First-principles data

1. GaS in P6₃/mmc, No. 194, started as NiAs type: r²SCAN+D3(BJ) density ρ 4.781 g/cm³, mean nearest-neighbour distance 2.611 angstrom, lattice parameter a 3.562 angstrom, c 6.434 angstrom, smallest separation between any gallium atom and another atom 2.611 angstrom; vs lab value: GaS (hexagonal (lamellar), P63/mmc): density 3.86 g/cm³
2. rock-salt CdO: DFT (LDA) volume 13 A^3/atom; vs lab value: volume 12.94 Å³/atom (diffraction)
3. Al₄IrSrSi₂ in P4/mmm, No. 123: DFT-PBEsol enthalpy of formation -0.6 eV atom⁻¹
4. rutile SnO₂ in P4₂/mnm, No. 136, at 15 GPa: rigid-ion Morse (force field) volume 11 A^3/atom; vs lab value: SnO2 (P42/mnm) at ambient pressure: volume 11.92 Å³/atom (diffraction)